Calculated properties

| Crystal | Symmetry | System | Functional | Remark | Result | measured |
|---|---|---|---|---|---|---|
| tetragonal magnesium selenide (MgSe) | P42/mnm, No. 136 | biaxially strained by +1.6% in the (100) plane, cell otherwise fixed | GAM | without LO-TO splitting | maximum zone-center phonon frequency (no LO-TO splitting) 304 cm⁻¹ | - |
| hexagonal tantalum gallium boride (Ta2GaB) | P63/mmc, No. 194 | - | PBEsol | - | calculated band gap E_g 0.00 eV | - |
| Mg2Pd3Si | R-3m | - | PBEsol | - | DOS near E_F (about ±0.4 eV) 0.266 states/eV per atom | - |
| monoclinic B3AsPSb | Cm, No. 8 | - | AFQMC | - | E_coh 4.617 eV per atom | - |
| Ag2CdGeS2TeSe | P1 | - | PET-MAD-S 1.6 (machine-learned potential) | - | ΔH_f -0.37 eV per atom | - |
| TaVMoCu | F-43m | - | PET-OMat-S (machine-learned potential) | - | ΔH_f 0.13 eV per atom | - |
| orthorhombic barium strontium calcium selenide (BaSr2CaSe4) | Cmmm, No. 65 | ε_biax = -1.5% in the (010) plane | r²SCAN | without LO-TO splitting | maximum zone-center phonon frequency (no LO-TO splitting) 209 cm⁻¹ | - |
| Li3AsSe3S | Cm | - | rev-vdW-DF2 | - | ΔH_f -0.75 eV per atom | - |
| trigonal Ta2Nb2CN | P-3m1, No. 164 | - | r²SCAN | - | volume per atom 13.7 A^3/atom | - |
| tetragonal copper arsenide (Cu4As) | I4/m, No. 87 | -2.4% uniaxial deformation along [110] | HSE06 | - | DOS near E_F (about ±0.2 eV) 0.236 states/eV per atom; strain energy E_s 1.412 meV per atom; uniaxial stress (+ tensile, − compressive) -0.831 GPa | - |
| hexagonal LaCaNi4In2 intermetallic | P-6m2, No. 187 | - | r²SCAN | - | ρ(300 K) 21.7 uOhm cm | - |
| hexagonal discandium carbide (Sc2C) | P63/mmc, No. 194 | - | PBEsol | - | density 3.201 g cm⁻³; mean NN distance 2.252 angstrom; cell parameter a 3.276 angstrom; lattice parameter c 11.38 angstrom; d_min(Sc–any atom) 2.252 angstrom | - |
| TiHf4 | R-3m | - | MACE-MPA-0 (machine-learned potential) | - | ΔH_f 0.16 eV per atom | - |
| rhombohedral magnesium calcium oxide (MgCaO2) | R-3m, No. 166 | keeping the MgCdO2 lattice | LDA+U | - | calculated band gap E_g 4.18 eV | - |
| hexagonal PtCd5 intermetallic | P-62m, No. 189 | - | optB88-vdW | - | DOS near E_F (about ±0.2 eV) 0.288 states/eV per atom | - |
| Tl3VS4 | I-43m | - | vdW-DF2 | - | volume per atom 30.5 A^3/atom | volume = 26.41 Å³/atom (diffraction) |